Computed values

Formula	Symmetry	Case	Theory	Remark	Volume [Å³ per atom]	expt.
In7Zn2	P-31m	-	HSE06	-	24.4	-
Ta3AsP2	Fdd2, no. 43	-	r²SCAN+SOC	-	16.3	-
AuPt2Mg3	P4/mmm, no. 123	-	HSE06	-	16.2	-
ordered Mg0.5Zn0.5InF3	Fm-3m, no. 225	-	PBEsol	-	13.7	-
ordered Cd0.2Zn0.8S0.6Te0.4	R3m, no. 160	+1.5% biaxial strain in the (11-20) plane	PET-OMAD-S (machine-learned potential)	-	24.1	-
ZnTe	P6_422, no. 181	-1.2% biaxial strain in the (11-20) plane	r2SCAN	-	25.5	unstrained ZnTe (F-43m): volume 28.22 Å³/atom (diffraction)
GaVO4	I-4	-	PBEsol+U	-	19.6	-
ordered AlP0.6As0.4	R3m, no. 160	-1.2% biaxial strain in the (0001) plane	r2SCAN	-	21.0	-
PdV5	Cmmm, no. 65	-	vdW-DF	-	14.2	-
Mo2NbTiO6	R3, no. 146	-	CHGNet 0.3.0 (machine-learned potential)	doubtful: it relaxed to a cell whose proportions differ from the given one's by over 8%	11.9	-
Ag2PdSc3	P4/mmm, no. 123	-	r2SCAN	-	19.2	-
Al5P4Sb	I-4m2	-	PBEsol+D3(BJ)	-	21.7	-